First-principles data

Compound & Space group & System & Functional & Remark & Result & measured \\
\hline
KCu₂Se₂ & #139 & at 1.5 GPa & RPBE & - & V/N 22.2 Å3/atom & KCu2Se2 (Fmmm) at ambient pressure: volume = 21.91 Å³/atom (diffraction) \\
W2SSe2Te & P3m1 & P3m1 order with 0% unlike pairs & hybrid DFT (HSE06) & - & theoretical band gap Eg 1.12 eV & - \\
rock-salt HfN & Fm-3m & - & DFT (r2SCAN) & - & bulk elastic modulus 283 GPa & bulk modulus = 306 GPa (rock salt) \\
sulvanite Cu3NbS4 & P-43m & +2% uniaxial strain along [001], other dimensions held & DFT (LDA) & without LO-TO splitting & ω_max(Γ) 441 cm⁻¹ & unstrained Cu3NbS4 (P-43m): highest zone-centre phonon = 440 cm⁻¹ (infrared reflectivity) \\
GePbC₂ & #187 & - & rVV10 & - & V/N 19.0 Å3/atom & - \\
Sn₃GeSi₂N₈ & #6 & -1.2% biaxial strain in the (001) plane & DFT-PBEsol & - & elastic strain energy 2.425 meV/atom; half-trace of the in-plane stress tensor (compression negative) -2.347 GPa & - \\
GaAlSb₂ & #160 & - & HSE06@PBE & - & theoretical band gap Eg 0.64 eV & - \\
WSSe & - & isolated sheet, +0.75% biaxial strain in its plane & DFT-PBE & - & minimum optical phonon frequency ω_min at the Γ point (imaginary modes negative) 185.4 cm⁻¹ & - \\
Au2In3Sn & R3m & +1% uniaxial strain along [1-100] & DFT-PBEsol & - & V/N 23.7 Å3/atom & - \\
cubic cesium lead bromide & - & - & PBE+D3 & - & theoretical band gap Eg 1.67 eV & - \\
Sc₄CN₃ & #221 & - & DFT-PBEsol & - & average DOS within approximately ±0.2 eV of the Fermi level 0.236 states/eV per atom & - \\
Pb₃Ga₈ & #71 & - & DFT (r2SCAN) & - & average DOS within approximately ±0.4 eV of the Fermi level 0.357 states/eV per atom & - \\